[RPBE] cubic strontium difluoride: cell volume per atom = 17.8 Å³/atom; vs lab value: volume 15.54 Å³/atom (diffraction)
[PET-OMAD-S (machine-learned potential)] MoW2 (I4/mmm): B0 = 285 GPa